Computed values

KN3 (space group R-3m), (10-10) surface, 10.7 Å film
functional: HSE
computed smallest direct gap: 2.845 eV

NaClF2(10-10) surface (space group R-3m), 8.6 Å film
functional: HSE
computed smallest direct gap: 3.653 eV

MgCd2SSe2(001) surface (space group Immm), 11.7 Å film
functional: BLYP
computed smallest direct gap: 0.190 eV

KRhTe2 (space group R3m)
functional: HSE
computed smallest direct gap: 1.363 eV
hole mass (harmonic mean over directions): 0.540 m_e

Zr5Se4(001) surface (space group I4/m), 3.6 Å film
functional: HSE
computed smallest direct gap: 0.351 eV

LiSbO3(11-20) surface (space group R-3c), 5.2 Å film
functional: HISS
computed smallest direct gap: 4.130 eV

SrSeO3(100) surface (space group P21/m), 12.6 Å film
functional: HSE12
computed smallest direct gap: 5.686 eV

Cu2SiO3 (space group Cmc21), (110) surface, 4.7 Å film
functional: HSE
computed smallest direct gap: 3.070 eV

BaMg2Bi2(101) surface (space group I4/mmm), 4.4 Å film
functional: HSE
computed smallest direct gap: 1.129 eV

FeAuSb4 (space group P21/c), (001) surface, 12.9 Å film
functional: HSE12
remark: doubtful
computed smallest direct gap: 0.438 eV

CuZnGaSe3(010) surface (space group Cm), 7.9 Å film
functional: HISS
computed smallest direct gap: 2.789 eV

monoclinic Cu2SiS3 (space group Cc), (010) surface, 16.6 Å film
functional: HSE
computed smallest direct gap: 2.063 eV
lab value: bulk Cu2SiS3 (Cc): band gap = 2.56 eV (powder)